{"formula": "hexagonal SiSn", "sg": "P63mc, #186", "xc": "PBE", "a [Å]": 4.279, "c [Å]": 7.047, "crystal density [g/cc]": 4.362, "average nearest-neighbor distance ⟨dNN⟩ [Å]": 2.624}
{"formula": "monoclinic Ti7NiSi8", "sg": "Pm, #6", "xc": "PBEsol", "a [Å]": 6.316, "length of lattice vector b [Å]": 3.626, "c [Å]": 9.929, "crystal density [g/cc]": 4.520, "average nearest-neighbor distance ⟨dNN⟩ [Å]": 2.443, "β (conventional cell) [°]": 92.20}
{"formula": "orthorhombic Er2Fe2AlSi4", "sg": "Cmce, #64", "xc": "PBE", "a [Å]": 5.293, "length of lattice vector b [Å]": 14.72, "c [Å]": 7.272}
{"formula": "Ta2O5", "sg": "Pmmn", "case": "+1.5% uniaxial strain along [010]", "experiment": "unstrained Ta2O5 (orthorhombic): density 8.02 g/cm³ (theoretical density)", "xc": "PBEsol", "a [Å]": 3.813, "length of lattice vector b [Å]": 13.21, "c [Å]": 3.865, "crystal density [g/cc]": 7.537, "average nearest-neighbor distance ⟨dNN⟩ [Å]": 1.939, "min. Ta–1NN distance [Å]": 1.914}
{"formula": "monoclinic TiVO4", "sg": "Cm, #8", "case": "biaxial ε∥ = -1.2%, (010) plane", "xc": "PBE", "a [Å]": 11.97, "length of lattice vector b [Å]": 3.785, "c [Å]": 6.460, "crystal density [g/cc]": 3.854, "average nearest-neighbor distance ⟨dNN⟩ [Å]": 1.830, "min. V–1NN distance [Å]": 1.709}
{"formula": "trigonal Ge5C7", "sg": "P3m1, #156", "case": "biaxial ε∥ = -2%, (0001) plane", "xc": "rVV10", "a [Å]": 2.920, "c [Å]": 18.64, "crystal density [g/cc]": 5.394, "average nearest-neighbor distance ⟨dNN⟩ [Å]": 1.819, "min. C–1NN distance [Å]": 1.494, "longest C bond length in the first coordination shell [Å]": 1.924}
{"formula": "rhombohedral NbBGe2", "sg": "R3m, #160", "xc": "PBEsol", "a [Å]": 3.192, "c [Å]": 20.46, "crystal density [g/cc]": 6.871, "average nearest-neighbor distance ⟨dNN⟩ [Å]": 2.372, "min. B–1NN distance [Å]": 2.227, "longest B bond length in the first coordination shell [Å]": 2.278}
{"formula": "monoclinic Na4SiGeO6", "sg": "Cm, #8", "case": "under 9 GPa", "xc": "PBE", "a [Å]": 6.013, "length of lattice vector b [Å]": 10.50, "c [Å]": 4.699, "crystal density [g/cc]": 3.231, "average nearest-neighbor distance ⟨dNN⟩ [Å]": 1.849, "min. Na–1NN distance [Å]": 2.192}
{"formula": "rhombohedral HgSnAsBi", "sg": "R3m, #160", "case": "under 4 GPa", "xc": "PBE", "a [Å]": 4.426, "c [Å]": 22.82, "crystal density [g/cc]": 7.762, "average nearest-neighbor distance ⟨dNN⟩ [Å]": 2.685, "min. Sn–1NN distance [Å]": 2.723, "longest Sn bond length in the first coordination shell [Å]": 2.875}
{"formula": "monoclinic WMoO6", "sg": "Pm, #6", "xc": "rVV10", "a [Å]": 3.876, "length of lattice vector b [Å]": 3.746, "c [Å]": 7.289, "crystal density [g/cc]": 6.063, "average nearest-neighbor distance ⟨dNN⟩ [Å]": 1.791, "β (conventional cell) [°]": 103.4}
{"formula": "MgVPBr", "sg": "Pmm2", "xc": "PBEsol", "a [Å]": 3.979, "length of lattice vector b [Å]": 4.325, "c [Å]": 5.641, "crystal density [g/cc]": 3.184, "average nearest-neighbor distance ⟨dNN⟩ [Å]": 2.424}
{"formula": "cubic TiC", "case": "under 8 GPa", "experiment": "TiC (face-centred cubic, Fm-3m) at ambient pressure: a = 4.329 Å; TiC (fcc, Fm-3m) at ambient pressure: density 4.93 g/cm³", "xc": "r²SCAN", "a [Å]": 4.291, "crystal density [g/cc]": 5.033, "average nearest-neighbor distance ⟨dNN⟩ [Å]": 2.146, "min. C–1NN distance [Å]": 2.146, "longest C bond length in the first coordination shell [Å]": 2.146, "volumetric strain [%]": -2.853}
{"formula": "NaScO2", "sg": "I41/amd", "xc": "PBEsol", "a [Å]": 4.387, "c [Å]": 9.348, "crystal density [g/cc]": 3.690, "average nearest-neighbor distance ⟨dNN⟩ [Å]": 2.115, "min. O–1NN distance [Å]": 2.084, "longest O bond length in the first coordination shell [Å]": 2.208}
{"formula": "rhombohedral ScCrFeCoO6", "sg": "R3, #146", "xc": "PBEsol", "a [Å]": 5.030, "c [Å]": 13.29, "crystal density [g/cc]": 5.266, "average nearest-neighbor distance ⟨dNN⟩ [Å]": 1.938, "min. Fe–1NN distance [Å]": 1.957, "longest Fe bond length in the first coordination shell [Å]": 2.112}
{"formula": "rock salt HgTe", "experiment": "HgTe (zincblende, F-43m): density 8.076 g/cm³ (300 K)", "xc": "PBE", "a [Å]": 6.139, "crystal density [g/cc]": 9.420, "average nearest-neighbor distance ⟨dNN⟩ [Å]": 3.070}
{"formula": "tetragonal Ruddlesden-Popper Sr3Hf2O7", "xc": "PBE", "a [Å]": 4.130, "c [Å]": 21.03, "crystal density [g/cc]": 6.775, "average nearest-neighbor distance ⟨dNN⟩ [Å]": 2.200}
{"formula": "tetragonal YFe4Al8", "sg": "I4/mmm, #139", "case": "biaxial ε∥ = -0.8%, (001) plane", "experiment": "unstrained YFe4Al8 (I4/mmm): a = 8.756, c = 5.045 Å (single crystal, single-crystal X-ray diffraction)", "xc": "PBEsol", "a [Å]": 8.547, "c [Å]": 4.988, "crystal density [g/cc]": 4.814, "average nearest-neighbor distance ⟨dNN⟩ [Å]": 2.550, "min. Al–1NN distance [Å]": 2.487, "longest Al bond length in the first coordination shell [Å]": 3.160}
{"formula": "rhombohedral Ag2FeC2O6", "sg": "R-3, #148", "xc": "PBE+U", "a [Å]": 5.088, "c [Å]": 17.42}
{"formula": "orthorhombic Ba3TiMn2O9", "sg": "Cmm2, #35", "xc": "PBE+U", "a [Å]": 5.584, "length of lattice vector b [Å]": 16.75, "c [Å]": 4.147}
{"formula": "monoclinic FeCrSi2", "sg": "P21, #4", "case": "uniaxially strained by +1.5% along [100]", "xc": "PBEsol", "a [Å]": 4.561, "length of lattice vector b [Å]": 4.439, "c [Å]": 4.475, "crystal density [g/cc]": 6.014, "average nearest-neighbor distance ⟨dNN⟩ [Å]": 2.278, "min. Si–1NN distance [Å]": 2.236}
{"formula": "rhombohedral CdZnO2", "sg": "R-3m, #166", "case": "under 12 GPa", "xc": "PBEsol", "a [Å]": 3.082, "c [Å]": 15.39, "crystal density [g/cc]": 8.258, "average nearest-neighbor distance ⟨dNN⟩ [Å]": 2.153, "average of the 6 shortest interatomic distances from the Cd site [Å]": 2.284}
{"formula": "Ba2TiRuO6", "sg": "Pmm2", "xc": "PBEsol", "a [Å]": 3.968, "length of lattice vector b [Å]": 7.999, "c [Å]": 3.968, "crystal density [g/cc]": 6.852, "average nearest-neighbor distance ⟨dNN⟩ [Å]": 2.143}
{"formula": "orthorhombic HPbOCl", "sg": "Pnma, #62", "experiment": "a = 7.111, b = 4.02, c = 9.699 Å (diffraction, on the paper's own axes), density 6.241 g/cm³ (laurionite)", "xc": "rev-vdW-DF2", "a [Å]": 7.086, "length of lattice vector b [Å]": 4.030, "c [Å]": 9.737, "crystal density [g/cc]": 6.202, "average nearest-neighbor distance ⟨dNN⟩ [Å]": 1.753, "min. Cl–1NN distance [Å]": 2.627}
{"formula": "zircon-type ScPO4", "case": "biaxial ε∥ = +1%, (001) plane", "experiment": "unstrained ScPO4 (tetragonal, I41/amd): a = 6.578, c = 5.79 Å, density 3.7 g/cm³", "xc": "PBE", "a [Å]": 6.736, "c [Å]": 5.797, "crystal density [g/cc]": 3.533, "average nearest-neighbor distance ⟨dNN⟩ [Å]": 1.664, "min. Sc–1NN distance [Å]": 2.218, "longest Sc bond length in the first coordination shell [Å]": 2.256}
{"formula": "trigonal RuRhCo2", "sg": "P3m1, #156", "case": "biaxial ε∥ = -0.75%, (0001) plane", "xc": "PBEsol", "a [Å]": 2.598, "c [Å]": 8.212, "crystal density [g/cc]": 11.13, "average nearest-neighbor distance ⟨dNN⟩ [Å]": 2.484, "min. Co–1NN distance [Å]": 2.422, "longest Co bond length in the first coordination shell [Å]": 2.598}
{"formula": "InSbSeTe2", "sg": "R3m", "xc": "rev-vdW-DF2", "a [Å]": 4.217, "c [Å]": 29.31, "crystal density [g/cc]": 6.300, "average nearest-neighbor distance ⟨dNN⟩ [Å]": 2.950}
{"formula": "orthorhombic TmCoB4", "sg": "Pbam, #55", "xc": "PBE", "a [Å]": 5.856, "length of lattice vector b [Å]": 11.34, "c [Å]": 3.341}
{"formula": "hexagonal LaCu2", "sg": "P6/mmm, #191", "experiment": "a = 4.346, c = 3.82 Å (300 K, powder X-ray diffraction)", "xc": "PBEsol", "a [Å]": 4.280, "c [Å]": 3.743, "crystal density [g/cc]": 7.440, "average nearest-neighbor distance ⟨dNN⟩ [Å]": 2.680}
{"formula": "orthorhombic MnFePtPd", "sg": "Pmmm, #47", "xc": "PBEsol", "a [Å]": 3.667, "length of lattice vector b [Å]": 3.829, "c [Å]": 3.848, "crystal density [g/cc]": 12.67, "average nearest-neighbor distance ⟨dNN⟩ [Å]": 2.651, "min. Fe–1NN distance [Å]": 2.651}
{"formula": "Ag3In3Bi2", "sg": "Pm", "case": "at 1.5 GPa", "xc": "r²SCAN", "a [Å]": 5.727, "length of lattice vector b [Å]": 4.585, "c [Å]": 7.380, "crystal density [g/cc]": 9.403, "average nearest-neighbor distance ⟨dNN⟩ [Å]": 2.888, "min. Ag–1NN distance [Å]": 2.816}
{"formula": "trigonal VWSSe3", "sg": "P3m1, #156", "case": "biaxial ε∥ = +3%, (0001) plane", "xc": "PBE+D3(BJ)", "a [Å]": 3.344, "c [Å]": 12.28, "crystal density [g/cc]": 7.035, "average nearest-neighbor distance ⟨dNN⟩ [Å]": 2.487, "min. S–1NN distance [Å]": 2.439, "longest S bond length in the first coordination shell [Å]": 2.439}
{"formula": "monoclinic Ca2BiTaO6", "sg": "P21/c, #14", "xc": "r²SCAN", "a [Å]": 8.798, "length of lattice vector b [Å]": 5.442, "c [Å]": 5.831, "crystal density [g/cc]": 6.734, "average nearest-neighbor distance ⟨dNN⟩ [Å]": 2.110, "β (conventional cell) [°]": 90.52}